First-principles data

Q: What does MACE-MPA-0 (machine-learned potential) give for Sn4SiGeN8 (Pm)?
A: The ΔH_f is -0.02 eV atom⁻¹.

Q: What does DFT-PBEsol give for Al1 As4 Ga4 P1 (010) (Cm) (d_slab = 7.9 Å)?
A: The calculated smallest valence-to-conduction band gap at the same k-point is 1.201 eV.

Task: estimate the DFT (LDA) result for a (010)-oriented surface of indium scandium nitride InSc2N3 (Immm) (d_slab = 4.5 Å).
Answer: E_surf 1.23 J/m^2

Q: What does DFT-HSE06 give for As1 Cd1 Cl1 Mg1 (P3m1)?
A: The calculated smallest valence-to-conduction band gap at the same k-point is 0.358 eV.

Task: estimate the DFT-PBEsol result for a (10-11) film of ThCu2 (about 10 Å thick, with Au for the outermost Cu).
Answer: density of states N(E) averaged over approximately E_F ± 0.2 eV 0.838 states/eV per atom

Task: estimate the DFT (LDA) result for beta-InCl (Cmcm).
Answer: calculated widest DOS gap near the Fermi level E_F 0.788 eV and calculated E_gap (HOMO-LUMO) 0.788 eV

Task: estimate the DFT-PBEsol result for Al1 As1 Ga1 Sb1 (11-20) (P3m1) (d_slab = 4.2 Å) (remark: doubtful).
Answer: closest atom–atom distance 2.411 Å

Task: estimate the SevenNet-l3i5 (machine-learned potential) result for Ga3P2As (I-4m2).
Answer: volume 21.7 Å³/atom

Task: estimate the PET-OMAD-S+D3(BJ) (machine-learned potential) result for a neutral sulfur-site vacancy (V(S)) in Mo1 S1 Se1 (Pnma) (relative to the pure elements, supercell of 24 atoms).
Answer: defect formation energy 3.64 eV

Q: What does HSEsol give for In2TeS (Pmn21)?
A: The calculated smallest valence-to-conduction band gap at the same k-point is 1.815 eV.

Q: What does DFT-r2SCAN give for intermetallic FeCoNi (11-20) (P3m1) (d_slab = 4.9 Å)?
A: The magnetic moment per atom is 1.86 Bohr magnetons per atom.

Task: estimate the DFT-PBEsol result for a (010)-oriented surface of silver copper sulfide AgCuS (Cmcm) (d_slab = 10.1 Å).
Answer: ionization potential (IP) 4.86 eV

Task: estimate the DFT-PBE result for a neutral silicon-site vacancy (V(Si)) (site 2 of 5) in tin silicide Sn3Si5 (R3m) (32-atom simulation cell, Si-rich chemical potentials).
Answer: defect formation energy 1.57 eV

Task: estimate the DFT-PBEsol result for Ni2 Sb1 Te2 (11-20) (P6_3/mmc) (d_slab = 7.8 Å).
Answer: density of states N(E) averaged over approximately E_F ± 0.4 eV 0.680 states/eV per atom

Q: What does DFT-PBE give for WTeS (Cm) (remark: doubtful: it includes the strain energy of another functional's geometry)?
A: The ΔH_mix relative to WS2 (R3m) and WTe2 (R3m) is 16.30 meV/atom.

Task: estimate the DFT-PBE result for LiAgO (P-42m).
Answer: calculated widest DOS gap near the Fermi level E_F 0.822 eV and calculated E_gap (HOMO-LUMO) 0.822 eV

Q: What does DFT-PBEsol give for fluorite CaF2 (111) (d_slab = 9.4 Å)?
A: The average distance from each atom to its closest neighbor is 2.344 Å, the film thickness measured between the outermost atomic centers is 7.869 Å and the closest atom–atom distance is 2.340 Å.

Task: estimate the HSE06@PBE result for the (010) surface of Al2GeSiO7 (Cm) (11.8 Å film).
Answer: ionization potential (IP) 8.50 eV

Task: estimate the PBE+D3 result for the (110) surface of MgGeAs2 (I-42d) (10.6 Å film).
Answer: electron affinity (EA) 4.27 eV

Q: What does DFT-r2SCAN give for C1 Hf1 N2 Zr2 (10-10) (P-3m1) (d_slab = 5.6 Å)?
A: The density of states N(E) averaged over approximately E_F ± 0.2 eV is 0.493 states/eV per atom.

Task: estimate the HSE06@PBE result for CsRb3Pd2Bi2As2 (Amm2).
Answer: calculated band-gap energy 1.00 eV

Experiment gives CdSe (P63mc) a volume of 28.05 Å³/atom (diffraction).
Q: What does DFT-PBEsol give for wurtzite CdSe?
A: The volume is 28.2 Å³/atom.

Q: What does DFT (LDA) give for the cadmium indium gallium selenide CdInGaSe4 (I-4)?
A: The volume is 25.4 Å³/atom.

Task: estimate the DFT-PBE result for a titanium atom occupying a hafnium lattice site (Ti(Hf)) in C1 Hf1 N1 Zr1 (R3m) (1/7 substitution).
Answer: substitutional energy 0.43 eV

In the lab, bulk AgGaSe2 (I-42d) shows a band gap of 1.8 eV.
Q: What does HSE06@PBE give for chalcopyrite AgGaSe2 (110) (I-42d) (d_slab = 4.2 Å)?
A: The calculated smallest valence-to-conduction band gap at the same k-point is 3.353 eV.

In experiments on NiSi (Pnma), the volume is 12.09 Å³/atom (diffraction).
Task: estimate the r²SCAN+rVV10 result for MnP-type NiSi (Pnma).
Answer: volume 11.8 Å³/atom

Experimentally, Ba1 N8 O1 Si6 (Imm2) has a = 8.063, b = 9.665, c = 4.831 Å (X-ray diffraction, on the paper's own axes).
Q: What does DFT-r2SCAN give for Ba1 N8 O1 Si6 (Imm2)?
A: The cell length a is 8.118 Å, the b-axis length is 9.717 Å and the unit-cell parameter c is 4.839 Å.

Q: What does DFT-PBE give for a neutral copper interstitial (Cu(i)) in scandium tantalum niobium oxide Sc2TaNbO8 (P2) (supercell size: 24 atoms)?
A: The maximum atomic displacement in the host lattice is 0.183 Å.

Q: What does DFT-r2SCAN give for Cd2 Mg2 O8 Si1 Sn1 (Imm2)?
A: The ΔH_mix relative to Mg4SnSiO8 (F-43m) and Cd4SnSiO8 (F-43m) is 42.18 meV/atom.

Q: What does PET-OMat-S (machine-learned potential) give for a neutral chlorine-site vacancy (V(Cl)) in cobalt chloride CoCl2 (C2/m) (36-atom simulation cell, Co-rich chemical potentials) (remark: doubtful: it includes the strain energy of another functional's geometry)?
A: The defect formation energy is 0.68 eV.

Q: What does DFT-PBEsol give for a lead atom occupying an aluminum lattice site (Pb(Al)) in B2 NiAl (Pm-3m) (1/16 substitution)?
A: The substitutional energy is 2.93 eV.

Q: What does DFT-PBEsol give for a neutral tin-site vacancy (V(Sn)) in Ge6 Si1 Sn1 (P3m1) (supercell size: 32 atoms)?
A: The density of states N(E) averaged over approximately E_F ± 0.4 eV is 0.231 states/eV per atom.